DFT results

At the DFT (LDA) level, monoclinic Li₃In₂CoO₆ (lithium indium cobalt oxide) (space group #12) (remark: doubtful: it includes the strain energy of another functional's geometry) shows a formation energy of -1.93 eV/atom.
According to DFT-PBEsol, cubic Sr-Pb compound SrPb₃ (space group #221) has an atomic volume of 30.2 Å³ per atom. As measured, SrPb3 (P4/mmm) has a volume of 30.84 Å³/atom (diffraction).